Simulation summary

B2 ZrRu [#221] | rVV10 | formation energy from the elements -0.66 eV per atom [expt.: formation enthalpy = -137 kJ/mol (calorimetry)]
γ-copper(I) iodide | DFT-HSE06 | formation energy from the elements -0.38 eV per atom [expt.: formation enthalpy = -67.8 kJ/mol (marshite, 298 K)]
trirutile zinc antimonate | r²SCAN+rVV10 | formation energy from the elements -1.67 eV per atom
alpha-niobium dioxide | r²SCAN0 | formation energy from the elements -2.85 eV per atom [expt.: formation enthalpy = -796.2 kJ/mol (298 K)]
perovskite rubidium cobalt fluoride | PBE+D3 | formation energy from the elements -2.20 eV per atom
CsCl-type TmCd [#221] | SCAN | formation energy from the elements -0.41 eV per atom
InTe [Fm-3m] | revTPSS | formation energy from the elements -0.27 eV per atom [expt.: InTe (I4/mcm): formation enthalpy = -71.2 kJ/mol (298.15 K, direct synthesis in a calorimetric bomb)]
zirconium triselenide (ZrSe$_3$) [#11] | DFT-PBEsol | formation energy from the elements -1.09 eV per atom
Rh$_2$TiSn [#139], at the r²SCAN equilibrium geometry | RPA (remark: from hcp Ti and white Sn) | formation energy from the elements -0.81 eV per atom
AlOCl [Pmmn] | DFT-HSE06 | formation energy from the elements -2.48 eV per atom [expt.: formation enthalpy = -794.8 kJ/mol (powder, 298 K, solution calorimetry)]
2H-tungsten diselenide | revTPSS | formation energy from the elements -0.58 eV per atom [expt.: formation enthalpy = -190.2 kJ/mol (298.15 K, third-law evaluation of vapour pressures at 1173-1423 K, uncertainty 10 kJ/mol, Knudsen effusion)]
disodium octaborate (Na$_2$B$_8$O$_{13}$) [#14] | BLYP | formation energy from the elements -2.52 eV per atom [expt.: formation enthalpy = -5902.8 kJ/mol (298 K)]
D024 ZrPd3 [P63/mmc] | HSE06+D3 | formation energy from the elements -1.01 eV per atom [expt.: formation enthalpy = -338 kJ/mol, or -0.875 eV per atom]
HfAu [P4/nmm] | optB86b-vdW | formation energy from the elements -0.57 eV per atom
FeB-type titanium monosilicide | r²SCAN+D3 | formation energy from the elements -0.84 eV per atom [expt.: formation enthalpy = -39.2 kcal/mol (298 K)]
LaTi$_2$Al$_{20}$ [#227] | MS2 | formation energy from the elements -0.26 eV per atom